Computed values

## In4Al2P3As3 [R3], tin on the aluminum site (site 2 of 2), 1 in every 4 substituted
r2SCAN results
cell length a: 7.232 Å
unit cell dimension c: 20.48 Å
average distance from the impurity site to the 4 nearest atoms: 2.679 Å
relative change in volume per atom: 2.715 %

## Ba8Ca [I4/mmm], (101) surface, 11.2 Å film
r2SCAN results
specific surface energy: 0.39 J/m2

## BeZnTe2 (010) surface [Pna21], 12.4 Å thick film
HSE06 results
calculated Eg: 2.87 eV

## Au5Ag2In3 (001) surface [C2/c], 5.2 Å thick film
HISS results
calculated Eg: 0.00 eV

## Sr2Pt2InSn3 [Cm], (010) surface, 6.6 Å film
r2SCAN results
work function φ: 3.73 eV

## In2B5N7 [Cm], silicon on the boron site (site 4 of 5), 1 in every 15 substituted
MACE-MPA-0 (machine-learned potential) results
substitution energy: -0.10 eV

## SrBiCuS2Se [Cmcm]
PBEsol results
calculated Eg: 1.31 eV

## Sr2SnO2S2 (010) surface [C2/m], 9.5 Å thick film
r2SCAN+D3(BJ) results
ionisation energy: 3.74 eV

## Mg2TiPd9 [P4/mmm], tungsten on the titanium site, 1 in every 4 substituted
SevenNet-0 (machine-learned potential) results
substitution energy: 2.43 eV

## YSc2CBi [P2/m], Ge substituting for Bi, 1 in 6
LDA results
density of states N(E) averaged over approximately EF ± 0.4 eV: 0.723 states/eV per atom

## GaS [R-3m], lithium on the gallium site, 1 in every 14 substituted
r2SCAN+rVV10 results
calculated maximum gap around the Fermi energy: 1.153 eV
calculated E_gap (HOMO-LUMO): 1.153 eV
experiment: GaS (3-layer polytype, R-3m): band gap 2.55 eV (film, room-temperature photoluminescence)

## MoRu4Co [P-6m2]
vdW-DF2 results
density of states N(E) averaged over approximately EF ± 0.2 eV: 1.014 states/eV per atom
DOS spin polarization near EF: -5.41 %
highest spin moment of any atom: 1.265 Bohr magnetons

## Cs2PbCl2At2 [I4/mmm]
PBEsol results
lowest Γ-point phonon frequency excluding acoustic modes (imaginary reported as negative): 19.36 cm^-1

## ordered ZnSn0.5Si0.5N2 (110) surface [Pmn21], 8.4 Å thick film
HSE06 results
⟨dNN⟩: 1.825 Å
slab thickness between the outermost nuclei: 7.399 Å
separation of the closest pair of atoms: 1.665 Å

## ZrTaW14 [Cmmm]
PBEsol results
density of states N(E) averaged over approximately EF ± 0.4 eV: 0.418 states/eV per atom

## chalcopyrite AgAlSe2 [I-42d]
optB86b-vdW results
remark: doubtful: it includes the strain energy of another functional's geometry
formation energy: -0.59 eV atom⁻¹